Calculated properties

At the DFT (r2SCAN) level, Mg2MnRh (space group Fm-3m) shows a formation energy from the elements of -0.28 eV/atom.
According to DFT (r2SCAN), Pb2BrClF2 (space group P21/m) has a calculated density of 7.32 g/cm^3, an energy relative to competing phases of 4 meV per atom and an E_coh per atom of 3.61 eV/atom.
According to DFT (r2SCAN), Cs2P4O11 (space group C2) has a volume of 17.4 A^3/atom.
According to DFT (r2SCAN), NbVN (space group P4/nmm) (NM calculation) has a calculated density of 7.51 g/cm^3, an E_coh per atom of 6.30 eV/atom and a Fermi-level density of states of 0.443 per eV per atom.
According to r²SCAN+rVV10, HgAuSI (space group Pbcm) has a volume of 30.6 A^3/atom.
According to the RPA on formation and cohesion (on PBEsol's orbitals), CdZnTe₂ (space group P4̄m2) has a RPA formation energy of -0.54 eV/atom and a RPA atomization energy per atom of 2.12 eV/atom.
At the DFT-PBE level, NaOH (space group I4/m) shows a net magnetization of 0.00 μB per atom.
According to r²SCAN+rVV10, GdSiCl (space group P3̄m1) has a calculated density of 5.29 g/cm^3, an energy relative to competing phases of 30 meV per atom, an E_coh per atom of 5.05 eV/atom and a Fermi-level density of states of 0.21 per eV per atom.
At the r²SCAN+rVV10 level, Hf3As2S4 (space group P-3m1) shows a formation energy from the elements of -1.37 eV/atom.
At the r²SCAN+D4 level, (XeF5)(BF4) (space group P4/n) shows a formation energy from the elements of -1.59 eV/atom.
According to r²SCANh, CuSi₂N₃ (space group Cmc2₁) has a formation energy from the elements of -0.90 eV/atom.
At the r²SCAN+rVV10 level, NaRu₂As₂ (space group I4/mmm) shows a formation energy from the elements of -0.40 eV/atom.
According to HSEsol, Be₂PdS₃ (space group P4̄m2) has a calculated electronic band gap of 2.10 eV.
At the evGW0 from r²SCAN level, Li2TiO3 (space group Fddd) shows a smallest direct gap from eigenvalue self-consistent GW0 of 5.69 eV.
At the DFT-PBE level, TmAu₃ (space group Cmcm) shows a volume of 19.7 A^3/atom. Measurements on TmAu3 (Pmmn) find a volume of 18.83 Å³/atom (diffraction).
At the DFT (r2SCAN) level, Mn₃Co₄Al (space group Im3̄m) shows a calculated density of 7.79 g/cm^3, an E_coh per atom of 4.26 eV/atom and a Fermi-level density of states of 0.51 per eV per atom.